According to r²SCAN, neutral gold on the nickel site (AuNi) in rhombohedral Mg4NiAu2 (space group #166) (simulation box of 28 atoms) has an average nearest-neighbor outward relaxation at the defect site of 0.039 Å and a greatest distance moved by any host atom of 0.043 Å.
At the DFT-LDA level, rhombohedral Na4AgI5 (11-20) (space group #166) (film 8.9 angstroms in thickness) (remark: doubtful: it includes the strain energy of another functional's geometry) shows an E_surf of 0.31 J/m2.
According to r²SCAN, a hafnium dopant on a zirconium site (HfZr) in hexagonal ZrCu5 (space group #191) (site fraction 1/6) has a substitution energy E_sub of 0.19 eV.
At the GGA-PBEsol level, orthorhombic Cs2Li2CdHgSe4 (space group #21) shows a volumetric mass density of 5.472 g cm⁻³, a mean NN distance of 2.871 Å, a lattice parameter along the a axis of 6.154 Å, a lattice parameter b of 14.56 Å, a c-axis length of 6.155 Å and a mean bond length at the Hg site for 4-fold coordination of 2.686 Å.
According to r2SCAN+rVV10, monoclinic Mg4NiO5 (100) (space group #12) (film 8.6 angstroms in thickness) (remark: doubtful) has an E_vac − E_F of 4.26 eV.
According to r²SCAN, a rhodium dopant on a lithium site (RhLi) in ferroelectric LiTaO3 (site fraction 1/8) has a total magnetic moment per cell of 2 μ_B and a maximum local spin moment of 1.654 μ_B.
According to GGA-PBEsol, a slab cut parallel to the (110) plane of Ta2AuAl (approximately 8 Å thick, with In on the outermost Al sites) has an E_vac − E_F of 4.54 eV.
According to WC, hexagonal Nb4ZnAlC2 (space group #187) has a density of states within about 0.4 eV of the Fermi energy of 0.445 states/eV per atom.
At the GGA-PBEsol level, tetragonal RhCu8 (110) (space group #139) (film 16.1 angstroms in thickness) shows an E_vac − E_F of 4.69 eV.
According to GGA-PBEsol, a silver dopant on a tantalum site (AgTa) in trigonal TaSi2 (space group #153) (site fraction 1/9) has a density of states within about 0.4 eV of the Fermi energy of 0.309 states/eV per atom.
At the r²SCAN level, a silver dopant on a zinc site (AgZn) (site 1 of 2) in hexagonal La4Zn3Si5 (space group #187) (site fraction 1/9) (remark: doubtful) shows a substitution energy E_sub of 0.45 eV.
At the r2SCAN+SOC level, a calcium dopant on a magnesium site (CaMg) (11-fold site) in hexagonal BaMg6Ag4 (space group #187) (site fraction 1/18) shows a density of states within about 0.4 eV of the Fermi energy of 0.511 states/eV per atom.
According to r²SCAN, monoclinic Ba2SiSSe3 (space group #11) has a computed maximum gap around the Fermi energy of 2.915 eV and a computed energy gap between occupied and unoccupied states of 2.915 eV.
At the HSE level, a neutral O vacancy (site 4 of 4) in KH3Cu2S2O10 (space group C2/m) (36-atom cell) (remark: doubtful) shows a computed maximum gap around the Fermi energy of 2.575 eV.
At the GGA-PBEsol level, a neutral scandium-site vacancy (VSc) (site 4 of 5) in tetragonal Sc12GaAl3 (space group #123) (simulation box of 32 atoms) shows a density of states within about 0.4 eV of the Fermi energy of 1.242 states/eV per atom.
At the HSE level, tetragonal SrLa4Se5 (001) (space group #139) (film 15.1 angstroms in thickness) (remark: doubtful: it includes the strain energy of another functional's geometry) shows an E_surf of 0.48 J/m2.
According to MACE-MPA-0 (machine-learned potential), a neutral hydrogen interstitial defect (H_i) in trigonal ScHf3N2 (space group #164) (supercell size: 36 atoms, reference: pure elements) has a formation enthalpy of -1.04 eV.
According to PET-OMat-S (machine-learned potential), tetragonal Nb2Fe (100) (space group #139) (film 6.2 angstroms in thickness) has an E_surf of 2.37 J/m2.
At the PET-OMat-S (machine-learned potential) level, tetragonal CuZnCdInS4 (space group #82) shows an average volume per atom of 22.3 Å³ per atom.
According to GGA-PBEsol, monoclinic Mg2Cd3Te5 (100) (space group #5) (film 15.3 angstroms in thickness) has a conduction band minimum below the vacuum level of 4.18 eV.
At the r²SCAN level, tetragonal LaAg4Al2 (100) (space group #139) (film 3.5 angstroms in thickness) (remark: doubtful) shows an E_vac − E_F of 4.25 eV.
At the WC level, a bismuth dopant on a sulfur site (BiS) (site 1 of 3) in hexagonal Y3CuSnS7 (space group #173) (site fraction 1/14) (remark: doubtful: the moment doesn't fit the electron count, so bands are partly filled on this k-mesh) shows a total magnetic moment per cell of 0.873 μ_B and a maximum local spin moment of 0.179 μ_B.
According to r2SCAN+D3(BJ), rhombohedral USOCl2 (space group #160) (remark: doubtful) has an effective mass of electrons of 6.92 m0.
According to GGA-PBEsol, orthorhombic Ti2Co3Ir (space group #31) has a mean bond length at the Co site for 12-fold coordination of 2.579 Å.
According to GGA-PBEsol, PrZnSbO (space group P4/nmm) has a lattice parameter along the a axis of 4.080 Å, a c-axis length of 9.454 Å, a volumetric mass density of 7.261 g cm⁻³, a mean NN distance of 2.513 Å and a minimum nearest-neighbour distance of 2.327 Å. Experimentally, it has a = 4.188 Å (293 K, Guinier powder X-ray diffraction).
At the GGA-PBEsol level, TiTa2Si2 (space group P4/mbm) (remark: without LO-TO splitting) shows a highest optical phonon frequency at Γ of 497 cm^-1.
According to GGA-PBEsol, tetragonal ScAlGe (100) (space group #129) (film 7.7 angstroms in thickness) has a density of states within about 0.2 eV of the Fermi energy of 0.668 states/eV per atom.
At the r2SCAN+SOC level, a neutral selenium self-interstitial (Se_i) in orthorhombic Y4AsSe3 (space group #65) (simulation box of 32 atoms) shows a density of states within about 0.4 eV of the Fermi energy of 0.359 states/eV per atom.
At the PBEsol+DMFT level, PdAg5Sn2 (space group P3m1) shows a largest long-lived d-shell local moment in the paramagnetic state of 0.004 μ_B and an instantaneous d-shell moment (maximum over sites) of 0.645 μ_B.
According to r²SCAN, a neutral rubidium-site vacancy (VRb) (14-fold site) in tetragonal Rb5NaO2Te (space group #123) (supercell size: 36 atoms, reference: pure elements) has a formation enthalpy of 2.17 eV.
At the GGA-PBEsol level, a neutral Ti vacancy in TiAl2 (space group P63/mmc) (36-atom cell, Ti-rich) shows a formation enthalpy of 2.99 eV.
At the HSEsol level, rhombohedral K4NaAt5 (11-20) (space group #166) (film 5.0 angstroms in thickness) shows a conduction band minimum below the vacuum level of 2.06 eV.